First-principles data

Calculations on AlFe₄VTi₂ (space group P4/mmm) with DFT-r2SCAN yield a decomposition energy ΔE_d (compound minus competing phases) of 21 meV/atom, a cohesive energy of 4.78 eV per atom and a DOS at the Fermi level of 0.06 per eV per atom.

Calculations on PbPt₅Si (space group P4/mmm) with anisotropic Eliashberg theory in r²SCAN yield an anisotropic Migdal–Eliashberg critical temperature T_c calculated with r²SCAN of 0.0 K.

With r²SCAN+rVV10, we obtain for Ba₂CsGeS₄Cl (space group P2₁/c) a magnetic moment per atom of 0.00 Bohr magnetons per atom.

Calculations on HgO2 (space group Pnnm) with DFT-r2SCAN yield an atomic volume of 15.3 A^3/atom. Experimentally, HgO2 (Pbca) has a volume of 14.62 Å³/atom (diffraction).

Calculations on CaGe₂As₂S₂ (space group P3̄m1) with DFT-HSE06 yield a calculated band gap of 1.32 eV.

Calculations on AuRb₃CsSb (space group Cmcm) with DFT-r2SCAN yield an atomic volume of 42.6 A^3/atom.

Calculations on Sn₂Nb₃ZrC₂ (space group P3m1) (wavelength: 450, thickness: 10) with PBEsol, from the optical spectrum yield a conduction-electron plasma energy of 4.81 eV.

With DFT-r2SCAN, we obtain for VNb₃B₄O₁₆ (space group P4̄m2) a crystal density of 5.02 g/cc, a decomposition energy ΔE_d (compound minus competing phases) of 57 meV/atom and a cohesive energy of 6.59 eV per atom.

Calculations on Rh₆MgB₄ (space group P6̄m2) with DFT-r2SCAN yield a formation energy from the elements of -0.29 eV per atom.

Calculations on Pt₄OsTaSi (space group P4/mmm) with DFT-r2SCAN yield an atomic volume of 15.3 A^3/atom.

Calculations on CuBa₃Li₂As₃ (space group P3m1) with DFT-r2SCAN yield a magnetic moment per atom of 0.00 Bohr magnetons per atom.

Calculations on Li4SrP2 (space group R-3m) with an independent-particle absorption spectrum (r²SCAN+rVV10, shifted to HSE06's gap) yield a photovoltaic efficiency limit for an absorber thickness of 50 nm of 3.6 %, a double refraction for 589 nm light of 0.271, a real refractive index (589 nm) of 2.95 and a calculated absorption onset offset E_onset − E_g of 1.09 eV.

Calculations on LiAsTe₂ (space group R3̄m) with DFT-r2SCAN yield an ε_inf of 20.29.

Calculations on Sn₂HgCaO₆ (space group R3) with DFT-HSE06 yield a formation energy from the elements of -1.69 eV per atom.

Calculations on cubic double perovskite TaScBa₂O₆ (temperature: 300) with DFT-r2SCAN yield a κ_ph ∥ c (300 K, BTE, r2SCAN) of 7.82 W m-1 K-1.

With DFT-HSE06, we obtain for aluminum thiophosphate (AlPS₄) (space group I222) a calculated E_g^dir of 3.75 eV.

With a calculation of masses (PBEsol's bands fitted to HSE06's, without spin-orbit coupling), we obtain for ZnGe2As2S2 (space group P-3m1) an assured HSE06 electron DOS effective mass of 1.22 m0 and a limited density-of-states mass m_d for electrons with the HSE06 hybrid functional of 1.22 m0.

With DFT-HSE06, we obtain for Na3YIn2O6 (space group C2/m) an atomic volume of 12.9 A^3/atom.

Calculations on CaPtN (space group P4/mmm) with r²SCAN+rVV10 yield a crystal density of 8.46 g/cc, a decomposition energy ΔE_d (compound minus competing phases) of 15 meV/atom, a cohesive energy of 5.22 eV per atom and a DOS at the Fermi level of 0.32 per eV per atom.

Calculations on MgZn(SeCN)4 (space group P1) with DFT-r2SCAN (remark: without LO-TO splitting) yield a maximum zone-center phonon frequency (no LO-TO splitting) of 2179 cm-1.

Calculations on CrLi₅F₇ (space group P1) with r²SCAN+U yield a calculated E_g^dir of 2.52 eV.

Calculations on Ag3AsS3 (space group R3c) with DFT-r2SCAN yield a hole effective mass in the heaviest direction of 1.08 m0, an energy separation to the next band at the valence band maximum of 1.36 eV, a minimum CB to CB+1 separation ΔE_min around the CBM of 0.46 eV, a minimum energy spacing between the highest and second-highest valence bands near the band edge of 1.18 eV and an averaged effective mass of the heavier carrier type (electron or hole) of 0.57 m0.

With r²SCAN, of the electrons alone, at long wavelengths, we obtain for K4Po3 (space group R-3m) an optical birefringence of 0.787 and a refractive index of 2.180.

With DFT-r2SCAN, we obtain for Al₃PdLa (space group I4mm) a formation energy from the elements of -0.75 eV per atom.